First-principles data

* Al2Co3 [R-3m]: PET-OMat-S (machine-learned potential) mean atomic volume 11.8 Å³ per atom
* La4AuAg2In [R-3m]: r2SCAN meta-GGA mean atomic volume 28.2 Å³ per atom
* N2Zn [C2/m]: r2SCAN meta-GGA mean atomic volume 14.0 Å³ per atom
* LiNiC2O6 [R-3]: r2SCAN meta-GGA mean atomic volume 8.8 Å³ per atom
* GaI3Na2 [C2/m], ordered, space group C2/m: HSE06 hybrid DFT mean atomic volume 35.2 Å³ per atom
* Ca4NiO6 [R-3c]: DFT (PBEsol) mean atomic volume 11.9 Å³ per atom
* C24Cl16N2 [P21/c]: r²SCAN+rVV10 mean atomic volume 17.3 Å³ per atom
* Li2BaSiSTeSe2 [Cm]: MACE-MPA-0 (machine-learned potential) mean atomic volume 26.5 Å³ per atom
* Mo2PdPt7W2 [Pmm2], +1.5% (001) biaxial strain: DFT (PBEsol) mean atomic volume 15.2 Å³ per atom
* TaNb2N3 [Immm], at 3 GPa: r2SCAN meta-GGA mean atomic volume 10.7 Å³ per atom
* Pt7V [Fm-3m], 4 GPa: r2SCAN meta-GGA mean atomic volume 14.9 Å³ per atom
* AlNbO4 [P21212]: vdW-DF-cx mean atomic volume 10.2 Å³ per atom
* HgK2P2Rb2 [R-3m]: BEEF-vdW mean atomic volume 39.8 Å³ per atom
* LiNbRhAl [F-43m]: optB88-vdW mean atomic volume 14.6 Å³ per atom
* Cu5In2Sn2 [P-3m1], at 0.5 GPa: SG4 mean atomic volume 18.3 Å³ per atom
* ordered Al0.25Ga0.75P0.5As0.5 [Cm], 3 GPa: SevenNet-0 (machine-learned potential) mean atomic volume 21.3 Å³ per atom
* COS [R3m], 4 GPa: r²SCAN+D3(BJ) mean atomic volume 16.1 Å³ per atom
* AlNSmTi2 [P4/mmm], 4.5 GPa: SevenNet-0 (machine-learned potential) mean atomic volume 16.7 Å³ per atom
* β-NaFeO2-type GeN2Zn, +0.75% uniaxial deformation along [100]: SevenNet-l3i5+D3(BJ) (machine-learned potential) mean atomic volume 11.5 Å³ per atom; vs measured: unstrained GeN2Zn (Pna21): volume 11.40 Å³/atom (diffraction)
* F6Mn2Pb [P-31m]: MACE-MPA-0 (machine-learned potential) mean atomic volume 16.6 Å³ per atom
* Nb2PtS6 [P1]: rev-vdW-DF2 mean atomic volume 19.3 Å³ per atom
* Cs2O [R-3m]: rev-vdW-DF2 mean atomic volume 33.3 Å³ per atom
* CFeGaV [P63mc]: r²SCAN+rVV10 mean atomic volume 11.3 Å³ per atom
* In3Ga5As8 [R3m], at 4 GPa: SevenNet-0 (machine-learned potential) mean atomic volume 24.3 Å³ per atom